Within DFT-PBEsol, Cd2HgTe3 (space group P3m1, no. 156) (remark: doubtful) is found to have an elastic constant C44 of 8.86 GPa, a Poisson's ratio (Hill average) of 0.373, a longitudinal speed of sound in a polycrystal of 2.913 km/s, a transverse speed of sound in a polycrystal of 1.310 km/s and an elastic Debye temperature of 135.3 K. Pd4GeSn (space group P-6m2, no. 187) (at 7.5 GPa) was studied in WC, where its density of states within about 0.2 eV of the Fermi level equals 0.452 states/eV per atom. Within DFT-PBEsol, TiHf3O8 (space group Amm2, no. 38) (on the lattice of Hf3ZrO8) is found to have a calculated band gap of 2.51 eV. Within PBE+D3(BJ), MoW2S4Se2 (space group P3m1, no. 156) (-2% uniaxial strain along [0001]) is found to have a mean transverse strain of 0.131 %. Within DFT-PBEsol, MoFe2B4 (space group Immm) (-1.5% uniaxial strain along [010]) is found to have a longest distance from B to its first shell of neighbours of 2.055 Å and a mean transverse strain of 0.531 %. Within GW (G0W0 from PBEsol), galena (PbS) is found to have a calculated band gap of 0.62 eV. In experiments on PbS (Fm-3m), the band gap is 0.42 eV (300 K). Fe3TiO6 (space group R3, no. 146) was studied in DFT-PBE, where its lattice constant a equals 5.062 Å, its lattice constant c equals 14.02 Å, its density equals 4.985 g/cm³, its mean distance to the nearest neighbour equals 1.935 Å, its shortest distance from Fe to its first shell of neighbours equals 1.942 Å and its longest distance from Fe to its first shell of neighbours equals 2.178 Å. Within DFT-PBEsol, LaBiAl2O6 (space group Imm2) is found to have a formation energy of -2.76 eV per atom. ZnHg2Te3 (space group Imm2, no. 44) (+0.75% biaxial strain in the (010) plane) was studied in DFT (LDA), where its lattice constant a equals 4.471 Å, its lattice constant b equals 13.22 Å, its lattice constant c equals 6.345 Å, its density equals 7.519 g/cm³, its mean distance to the nearest neighbour equals 2.668 Å and its shortest distance from Zn to its first shell of neighbours equals 2.599 Å. Hg2Ni9Lu (space group P4/mbm, no. 127) was studied in DFT-PBE, where its magnetic moment equals 0.27 μB per atom. Ni5PtFe2 (space group Pmmm, no. 47) was studied in PET-OMat-S (machine-learned potential), where its formation energy equals -0.12 eV per atom. beta-quartz SiO2 (+4.5% uniaxial strain along [1-100], other dimensions held) was studied in PBE0@PBE, where its calculated smallest direct gap equals 8.298 eV. Measurements on unstrained SiO2 (P42/mnm) find an optical gap of 8.75 eV (single crystal, 290 K, optical absorption threshold).